Compound, Space group, System, Method, Remark, Result, experimental value
NaLiMgMn3O8, No. 160, -, r2SCAN meta-GGA, -, magnetic moment 0.64 μB/atom, -
alpha-quartz GeO2 (0001), -, 7.7 Å thick film, PET-OMAD-S (machine-learned potential), -, surface energy 0.87 J/m2, -
wurtzite CdTe, No. 186, "neutral cadmium vacancy (V_Cd), Te-rich limit, 36-atom supercell", DFT (PBE), doubtful: it includes the strain energy of another functional's geometry, formation energy 1.43 eV, -
TiSbSe2Te2, No. 6, "sheet, number of layers: 2", PBE+D3(BJ), doubtful, work function 5.17 eV, -
Ge2PBr, No. 31, "sheet, number of layers: 1", HSE06@PBE, -, calculated band gap 1.72 eV, -
SnSiC2, No. 156, "neutral silicon vacancy (V_Si) (site 1 of 3), supercell size: 36 atoms", DFT (PBEsol), "doubtful: the moment doesn't fit the electron count, so bands are partly filled on this k-mesh", net spin moment of the cell 0.766 μB; largest spin moment on one atom 0.065 μB, -
KO3Cl (100), No. 62, 13.8 Å thick film, HSE06@PBE, -, calculated band gap 6.91 eV, bulk KO3Cl (P21/m): band gap 8.0 eV (reflection and photoemission yield spectra)
Li2ClF (110), No. 123, 4.8 Å thick film, HSE06@PBE, "doubtful: the cells may differ in a second way, such as a distortion that only some of them made, so their differences needn't come from the stated change", electron affinity 1.15 eV, -
CdMn3Te4, P-3m1, "(10-10) surface, 3.7 Å film", RPBE, not the ground state, density of states within about 0.2 eV of the Fermi level 0.471 states/eV per atom; spin polarisation near the Fermi level 55.41 %; largest spin moment on one atom 4.213 μB, -
Sn3GeO4, No. 4, -, PBE0@PBE, -, calculated band gap 2.88 eV, -
zinc-blende CdS, -, -, r²SCAN+D3(BJ), -, bulk modulus 64 GPa, CdS (P63mc): bulk modulus 61.5 GPa
Ta2CN, P4/mmm, -, PET-OMAD-S (machine-learned potential), -, volume 10.7 Å³/atom, -